Simulation summary

Compound	Space group	Case	experiment	Theory	Result
Hf$_{2}$S$_{3}$Te$_{3}$	-	freestanding sheet	-	GGA-PBE	a-axis lattice constant 3.760 Å; b-axis lattice constant 5.458 Å; distance between the outermost atomic planes 6.822 Å
Ca$_{2}$N (calcium subnitride)	R-3m	-	a = 3.627, c = 18.972 Å (298 K, diffraction)	r²SCAN	a-axis lattice constant 3.602 Å; c-axis lattice parameter 19.29 Å; ρ 2.164 g/cm³; average distance from each atom to its closest neighbor 2.426 Å; shortest interatomic distance d$_{min}$ 2.426 Å
InMg$_{2}$Sn	Cmmm	Pb$_{\mathrm{Mg}}$ center, Pb doping level: 25%	-	GGA-PBE	a-axis lattice constant 6.714 Å; b-axis lattice constant 9.118 Å; c-axis lattice parameter 3.363 Å; mean distance between the dopant and its 12 nearest neighbours 3.315 Å; relative change in mean atomic volume 7.596 %
chalcopyrite magnesium germanium diphosphide	-	-	MgGeP2 (sphalerite, F-43m): density 2.92 g/cm³ (298 K, X-ray)	GGA-PBE	a-axis lattice constant 5.796 Å; c-axis lattice parameter 10.73 Å; ρ 2.926 g/cm³; average distance from each atom to its closest neighbor 2.404 Å; shortest interatomic distance d$_{min}$ 2.355 Å
HfSiO4	I41/amd	-	a = 6.571, c = 5.972 Å (zircon-type tetragonal, ceramic, 300 K, X-ray diffraction), density 6.97 g/cm³ (hafnon, calculated from X-ray cell, synthetic)	DFT-LDA	a-axis lattice constant 6.524 Å; c-axis lattice parameter 5.922 Å; ρ 7.130 g/cm³; average distance from each atom to its closest neighbor 1.698 Å; shortest interatomic distance d$_{min}$ 1.619 Å
CoCuO$_{4}$	Cmmm	-	-	GGA-PBEsol	a-axis lattice constant 6.042 Å; b-axis lattice constant 6.194 Å; c-axis lattice parameter 2.904 Å; ρ 5.699 g/cm³; average distance from each atom to its closest neighbor 1.831 Å; shortest interatomic distance d$_{min}$ 1.792 Å
Ga$_{4}$SSe$_{2}$Te	P2/m	-	-	PBE+D3(BJ)	a-axis lattice constant 6.580 Å; b-axis lattice constant 3.822 Å; c-axis lattice parameter 16.07 Å; ρ 4.903 g/cm³; average distance from each atom to its closest neighbor 2.460 Å; angle between the a and c axes of the conventional cell 90.70 °
rutile vanadium(IV) oxide	-	Sb$_{\mathrm{V}}$ center, 1 out of 8	-	GGA-PBEsol	a-axis lattice constant 4.557 Å; c-axis lattice parameter 2.881 Å; mean distance between the dopant and its 6 nearest neighbours 1.992 Å; relative change in mean atomic volume 3.413 %
Mg$_{4}$O$_{8}$SiSn	F-43m	P$_{\mathrm{O}}$ center (next to 1 Si), P doping level: 12.5%	-	r²SCAN	a-axis lattice constant 8.674 Å; average distance from the dopant atom to the nearest neighboring atom 2.112 Å; relative change in mean atomic volume 12.10 %
GeSc$_{4}$Te$_{7}$	P-3m1	I$_{\mathrm{Te}}$ center (site 4 of 4), 1 out of 21	-	r2SCAN+rVV10	a-axis lattice constant 4.150 Å; c-axis lattice parameter 23.92 Å; mean distance between the dopant and its 6 nearest neighbours 3.179 Å; relative change in mean atomic volume 0.398 %
ScInAlN3	P3m1	C substituting for N (site 5 of 6), 1 in 24	-	GGA-PBE	a-axis lattice constant 3.144 Å; c-axis lattice parameter 15.51 Å; mean distance between the dopant and its 6 nearest neighbours 2.264 Å; relative change in mean atomic volume 0.486 %
C$_{2}$MoTi	P-6m2	-	-	GGA-PBEsol	a-axis lattice constant 3.569 Å; c-axis lattice parameter 4.235 Å; ρ 5.966 g/cm³; average distance from each atom to its closest neighbor 2.060 Å; shortest interatomic distance d$_{min}$ 2.060 Å
orthorhombic perovskite calcium ruthenium trioxide	-	-	a = 5.534, b = 7.662, c = 5.356 Å (synchrotron powder X-ray diffraction, on the paper's own axes)	r²SCAN	a-axis lattice constant 5.539 Å; b-axis lattice constant 7.662 Å; c-axis lattice parameter 5.341 Å; ρ 5.542 g/cm³; average distance from each atom to its closest neighbor 2.051 Å; shortest interatomic distance d$_{min}$ 1.986 Å
Ir (iridium)	-	-	a = 3.838 Å (fcc), density 22.42 g/cm³ (fcc, 293 K)	GGA-PBE	a-axis lattice constant 3.872 Å; ρ 21.99 g/cm³; average distance from each atom to its closest neighbor 2.738 Å; average distance d$_{avg}$ from Ir to the 12 nearest atoms 2.738 Å
CO$_{2}$Si$_{2}$	-	freestanding sheet	-	GGA-PBEsol	a-axis lattice constant 2.939 Å; distance between the outermost atomic planes 3.849 Å
CoSiTi	P-62m	As$_{\mathrm{Si}}$ center (next to 6 Co and 3 Ti), As doping level: 16.7%	-	GGA-PBEsol	a-axis lattice constant 5.988 Å; c-axis lattice parameter 3.689 Å; mean distance between the dopant and its 9 nearest neighbours 2.439 Å; relative change in mean atomic volume 0.858 %
AlGaO$_{3}$	R3c	-	-	GGA-PBEsol	a-axis lattice constant 4.890 Å; c-axis lattice parameter 13.20 Å; ρ 5.273 g/cm³; average distance from each atom to its closest neighbor 1.885 Å; average distance d$_{avg}$ from Ga to the 6 nearest atoms 2.005 Å
BiGe$_{2}$Sb$_{3}$Te$_{8}$	P1	-	-	GGA-PBEsol	a-axis lattice constant 4.208 Å; b-axis lattice constant 7.341 Å; c-axis lattice parameter 13.50 Å
wurtzite indium monophosphide	-	-	InP (P63mc): a = 4.142, c = 6.801 Å (nanostructure, X-ray diffraction); InP (cubic, F-43m): density 4.79 g/cm³	GGA-PBE	a-axis lattice constant 4.206 Å; c-axis lattice parameter 6.901 Å; ρ 4.578 g/cm³; average distance from each atom to its closest neighbor 2.578 Å; shortest interatomic distance d$_{min}$ 2.578 Å
Sb$_{2}$Se$_{3}$ (diantimony triselenide)	Pnma	-	a = 11.77, b = 3.962, c = 11.62 Å (diffraction, on the paper's own axes)	PBE+D3(BJ)	a-axis lattice constant 11.68 Å; b-axis lattice constant 3.989 Å; c-axis lattice parameter 11.31 Å
GeN$_{8}$SiSn$_{4}$	Pm	Al$_{\mathrm{Sn}}$ center (site 3 of 4), Al doping level: 12.5%	-	GGA-PBE	a-axis lattice constant 8.457 Å; b-axis lattice constant 3.270 Å; c-axis lattice parameter 8.545 Å; mean distance between the dopant and its 4 nearest neighbours 1.891 Å; relative change in mean atomic volume -2.405 %
Al$_{2}$B$_{3}$N$_{5}$	R3m	Si$_{\mathrm{B}}$ center (site 1 of 3), 1 out of 12	-	GGA-PBEsol	a-axis lattice constant 2.796 Å; c-axis lattice parameter 34.71 Å; mean distance between the dopant and its 4 nearest neighbours 1.766 Å; relative change in mean atomic volume 1.876 %
Ge$_{7}$Si	Amm2	Al$_{\mathrm{Ge}}$ center (site 2 of 5), 1 out of 28	-	GGA-PBE	a-axis lattice constant 4.053 Å; b-axis lattice constant 8.110 Å; c-axis lattice parameter 11.43 Å; mean distance between the dopant and its 4 nearest neighbours 2.482 Å; relative change in mean atomic volume -0.085 %
C$_{5}$Ta$_{4}$Zr	R-3m	-	-	r²SCAN	a-axis lattice constant 3.189 Å; c-axis lattice parameter 39.10 Å
Cd$_{2}$MgSeTe$_{2}$	P3m1	-	-	GGA-PBE	a-axis lattice constant 4.559 Å; c-axis lattice parameter 11.10 Å; ρ 4.848 g/cm³; average distance from each atom to its closest neighbor 2.732 Å; shortest interatomic distance d$_{min}$ 2.589 Å
BrPPt	P3m1	Se$_{\mathrm{Br}}$ center, 1 out of 9	-	PBE+D3(BJ)	a-axis lattice constant 3.550 Å; c-axis lattice parameter 5.512 Å; mean distance between the dopant and its 3 nearest neighbours 2.544 Å; relative change in mean atomic volume -4.716 %
CuO$_{2}$Zn	P3m1	-	-	DFT-LDA	a-axis lattice constant 3.143 Å; c-axis lattice parameter 5.195 Å
Mg5Hg3	P63/mcm	-	a = 8.26, c = 5.93 Å (D8_8 type)	GGA-PBE	a-axis lattice constant 8.363 Å; c-axis lattice parameter 5.848 Å
Al$_{4}$AsP$_{3}$	R3m	-	-	GGA-PBE	a-axis lattice constant 3.932 Å; c-axis lattice parameter 38.53 Å
S$_{4}$TaW	P-6m2	-	-	rev-vdW-DF2	a-axis lattice constant 3.247 Å; c-axis lattice parameter 12.30 Å
Ge$_{2}$MoSi$_{2}$W	P4mm	Ga$_{\mathrm{Ge}}$ center (next to 1 Mo, 5 Si and 4 W), Ga doping level: 6.25%	-	GGA-PBEsol	a-axis lattice constant 3.249 Å; c-axis lattice parameter 8.028 Å; mean distance between the dopant and its 10 nearest neighbours 2.672 Å; relative change in mean atomic volume 0.037 %
CeB$_{6}$ (cerium hexaboride)	Pm-3m	-	a = 4.141 Å (cubic hexaboride)	GGA-PBE	a-axis lattice constant 4.116 Å